Computed values

formula & space group & system & method & remark & result & experiment \\
\hline
tetragonal NbBiO4 & P-4m2 & - & DFT-r2SCAN & - & theoretical electronic band gap 0.7 eV & NbBiO4 (phase not stated): band gap 2.6 eV \\
monoclinic ordered Sn0.125Si0.875C & Pm & - & GFN1-xTB (tight binding) & - & average volume per atom 12 Å³ per atom & - \\
monoclinic TiCrCN & Cm & (001) in-plane biaxial strain of +1.5% & DFT-PBEsol & - & longest N bond length in the first coordination shell 2.114 Å; out-of-plane strain normal to (001) -0.859 % & - \\
orthorhombic Al2B3N4P & Imm2 & - & DFT-r2SCAN & doubtful & effective mass of electrons 0.51 m0 & - \\
rhombohedral ordered Ge0.7Si0.3 & R3m & - & SCAN & - & reciprocal of the direction-averaged inverse hole effective mass 0.089 m0 & - \\
orthorhombic BiSbTe3 & Immm & - & PET-OMAD-S (machine-learned potential) & - & formation energy per atom -0.1 eV per atom & - \\
rhombohedral ordered LiCd0.5Zn0.5P & R3m & -4.5% uniaxial strain parallel to [1-100] & DFT-PBE & - & effective mass of electrons 0.11 m0 & - \\
cubic BiNbBaNaO6 & F-43m & at 16 gigapascals & DFT-r2SCAN & - & average volume per atom 13 Å³ per atom & - \\
cubic TlScCs2Cl6 & Fm-3m & biaxially strained by +1.6% in the (001) plane, cell otherwise fixed & DFT-HSE06 & - & theoretical E_g (direct) 4.700 eV & - \\
rhombohedral FeBi2ScO6 & R3 & (0001) in-plane biaxial strain of -0.5% & CHGNet 0.3.0 (machine-learned potential) & - & strain-induced change in total energy 0.397 meV per atom; ⟨σ_∥⟩ (tension positive) -0.976 GPa & - \\
trigonal GeC & P3m1 & - & optB88-vdW & - & average volume per atom 12 Å³ per atom & - \\
rhombohedral ordered InP0.25As0.25Sb0.5 & R3m & (0001) in-plane biaxial strain of +2% & DFT-PBEsol & - & strain-induced change in total energy 7.279 meV per atom; ⟨σ_∥⟩ (tension positive) 1.857 GPa & - \\
rocksalt RbH & - & - & DFT-PBEsol & - & theoretical E_g (direct) 2.683 eV & optical gap 4.91 eV (at an unstated temperature, by optical transmission) \\
Se & P3121 & -0.75% biaxial strain in the (0001) plane & DFT (LDA) & - & theoretical electronic band gap 0.3 eV & unstrained Se (grey (trigonal), P3121): band gap 1.8 eV \\
tetragonal ordered Mg0.5Zn0.5S0.25Se0.25Te0.5 & P4mm & - & MACE-MPA-0 (machine-learned potential) & doubtful: it includes the strain energy of another functional's geometry & formation energy per atom -0.7 eV per atom & - \\
awaruite (FeNi3) & - & (001) in-plane biaxial strain of +3% & DFT (LDA) & doubtful & average v_F 2.634 10⁵ m/s & - \\
cubic Ag2Li & Fd-3m & - & MACE-MPA-0 (machine-learned potential) & - & average volume per atom 20 Å³ per atom & - \\
monoclinic VTaSe5 & C2/m & - & LAK & - & electronic density of states near the Fermi level (within about 0.4 eV) 0.418 states/eV per atom & - \\
trigonal ordered Si0.125Ge0.875 & P3m1 & -4.5% uniaxial strain parallel to [0001] & DFT-PBEsol & without LO-TO splitting & highest phonon wavenumber at q = 0 (without LO–TO splitting) 413 cm^-1 & - \\
hexagonal ordered AlSe0.5S0.5 & P-6m2 & (0001) in-plane biaxial strain of +2.4% & GW (G0W0 from PBE) & - & theoretical electronic band gap 2.0 eV & - \\
orthorhombic Sn2NiCu2Ag3 & Pmm2 & biaxially strained by -2.25% in the (001) plane, cell otherwise fixed & r2SCAN+rVV10 & - & electronic density of states near the Fermi level (within about 0.2 eV) 0.320 states/eV per atom & - \\
orthorhombic Mo3Nb & Cmmm & - & DFT-PBEsol & - & polycrystalline shear wave velocity 3.312 km/s; elastic-constant Debye temperature T_D 439.5 K & - \\
BaCaTi2O6 & P4mm & -1.5% biaxial strain in the (001) plane & HSEsol & - & theoretical electronic band gap 3.2 eV & - \\
cubic ordered AlSb0.25As0.75 & P-43m & (001) in-plane biaxial strain of +0.75% & GFN1-xTB (tight binding) & - & frequency of the lowest Γ-point optical mode (negative values denote imaginary frequencies) 13.14 cm^-1 & - \\